Cs2TeI6 (space group Fm-3m)
functional: HSE06 hybrid DFT
atomic volume: 47.8 Å^3/atom

VFeCoGa (space group F4̄3m), (001) biaxial strain, ε = -1.6%
functional: r2SCAN meta-GGA
remark: without LO-TO splitting
ω_max(Γ): 263 cm⁻¹

Cd₆S₅Se (space group P3m1)
functional: r2SCAN meta-GGA
mass per unit volume: 4.874 g/cc
average nearest-neighbor distance ⟨d_NN⟩: 2.554 Å
a-axis length: 4.187 Å
unit-cell parameter c: 20.50 Å
avg. NN distance at the Cd site (4 neighbors): 2.564 Å

EuAg₂GaGe (space group I4mm)
functional: GGA-PBEsol
polycrystalline shear wave velocity: 1.975 km s⁻¹
θ_D^el: 242.4 K

ZrZn₇ (space group Fm3̄m)
functional: r2SCAN meta-GGA
atomic volume: 15.9 Å^3/atom

SiSe₂ (silicon diselenide) (space group P4₂/mnm)
functional: r2SCAN meta-GGA
mass per unit volume: 4.665 g/cc
average nearest-neighbor distance ⟨d_NN⟩: 2.379 Å
a-axis length: 6.152 Å
unit-cell parameter c: 3.499 Å
avg. NN distance at the Se site (3 neighbors): 2.499 Å
expt.: SiSe2 (Ibam): density 3.65 g/cm³

MgCd4S3Te2 (space group I-4m2)
functional: vdW-DF3-opt1
atomic volume: 28.4 Å^3/atom

HfTa₂N (space group P4/nmm), under 4 GPa pressure
functional: r2SCAN meta-GGA
remark: without LO-TO splitting
ω_max(Γ): 569 cm⁻¹

Ba₃FeBi₂O₉ (space group P3̄m1), under 1.5 GPa pressure
functional: PET-OMat-S (machine-learned potential)
atomic volume: 15.4 Å^3/atom

fluorite-type strontium chloride (space group Fm3̄m), (111) biaxial strain, ε = -1.2%
functional: GW (G0W0 from LDA)
theoretical lowest direct bandgap: 7.933 eV
expt.: unstrained SrCl2 (Fm-3m): band gap 7.5 eV (Cl K and L2)

YAu₃B₂ (space group P6/mmm), same cell size and shape as YIr₃B₂
functional: HSE06 hybrid DFT
theoretical electronic band gap: 0.00 eV

FeCd₂Ag (space group P4/mmm), (001) biaxial strain, ε = +1%
functional: HSE12s
remark: doubtful
lowest optical-branch frequency at the BZ center (negative for an imaginary mode): 71.43 cm⁻¹